Computed values

Crystal & Symmetry & System & Theory & Atomic volume [Å³ per atom] & experiment \\
\hline
Mg2S3SeZn2 & No. 6 & -0.8% axial strain in the [010] direction & PBEsol+D3(BJ) & 21.0 & - \\
As2O7Zn2 & No. 15 & - & r²SCAN & 12.4 & - \\
Cu3Au-type HfIr3 & - & - & MACE-MPA-0 (machine-learned potential) & 15.7 & volume 15.23 Å³/atom (diffraction) \\
Hf4Au4InGa3 & P-43m & - & HSE12 & 20.6 & - \\
CaAg2SiSe2S2 & C2 & - & HISS & 23.0 & - \\
MgGeZn2S4 & Pmm2 & - & r²SCAN & 24.8 & - \\
Br2HgI2Na2 & No. 1 & - & HSE06 & 41.9 & - \\
tin lead silicide Sn3Pb2Si3 & No. 156 & -0.5% biaxial strain parallel to (10-10) & PBEsol+D3(BJ) & 29.4 & - \\
Sc2Co3Ga intermetallic & No. 166 & at 5 gigapascals & PBEsol & 13.2 & - \\
PdAuNiSn2 intermetallic & No. 156 & +0.5% biaxial strain parallel to (10-10) & r²SCAN & 18.4 & - \\
O8Si3W & No. 71 & - & HSE06 & 8.6 & - \\
magnesium zinc telluride MgZnTe2 & No. 115 & - & PET-MAD-S 1.6 (machine-learned potential) & 31.0 & - \\
LuBrI2 & P21/m & - & HSE06+D3(BJ) & 34.2 & - \\
Nb5Hf intermetallic & No. 12 & -1.5% axial strain in the [100] direction & PET-OMat-S (machine-learned potential) & 18.8 & - \\
AlBP2 & P3m1 & - & TM & 15.7 & - \\
diamond cubic Sn & - & -1.2% biaxial strain parallel to (001) & MACE-MPA-0 (machine-learned potential) & 35.5 & unstrained Sn (Fd-3m): volume 34.19 Å³/atom (diffraction) \\
CsRbNa2Ti2O6 & Amm2 & +1.2% uniaxial strain along [100] & r²SCAN+D3(BJ) & 15.2 & - \\
YNi4Ga & Cmmm & - & HISS & 13.7 & - \\
HfNi3Zn4 & I4/mmm & - & PBEsol & 13.2 & - \\
Mg3Zr2 intermetallic & No. 166 & - & PBEsol & 22.6 & - \\
Heusler InMnPd2 & - & - & LAK & 17.4 & - \\
gallium bismuth antimonide Ga2BiSb & No. 115 & - & r²SCAN & 30.4 & - \\
rubidium beryllium arsenide RbBeAs & No. 187 & - & HSE06 & 24.4 & - \\
zirconium titanium carbide Zr2TiC & No. 187 & - & BEEF-vdW & 17.2 & - \\